Computed values

Calculations on N3PtTi4 in #166 with r2SCAN yield a D_calc of 8.05 g/cm³, a ΔE vs. competing phases of 48 meV/atom, an atomization energy per atom of 6.51 eV/atom and a density of states at the Fermi level of 0.40 per eV per atom. With r²SCAN+rVV10, we obtain for Bi2O5Sn2 in #4 a D_calc of 8.25 g/cm³, a ΔE vs. competing phases of 66 meV/atom, an atomization energy per atom of 4.42 eV/atom and a density of states at the Fermi level of 0.02 per eV per atom. Calculations on Li23PdTe12 in #25 with r2SCAN (remark: the magnetic order is undecided) yield a net spin moment of 0.01 μ_B/atom. With r2SCAN, we obtain for HMnO5Rh2 in #194 (remark: the magnetic order is undecided) a largest atomic magnetic moment of 2.91 μB and a Js of 0.00 T. Calculations on the GaMn2Na2Te5(201) surface in #5 with r2SCAN yield a workfunction of 5.28 eV. Calculations on Li3MgMn4SiAs3 in P4mm with r2SCAN yield a largest atomic magnetic moment of 3.67 μB, a Js of 0.00 T, a magnitude of the spin polarisation of the Fermi-level density of states of 0.00 % and a magnetic energy difference ΔE = E_other − EFM (lowest-energy other order) of -342.5 meV per magnetic atom. Calculations on Hf2TiNbGa2 in Pmc21 with r2SCAN yield a bulk modulus B of 133 GPa. Calculations on O4VY in #36 with r2SCAN yield a cell volume per atom of 11.5 Å³ per atom. When O4VY (I41/amd) is measured, the volume is 13.28 Å³/atom (diffraction).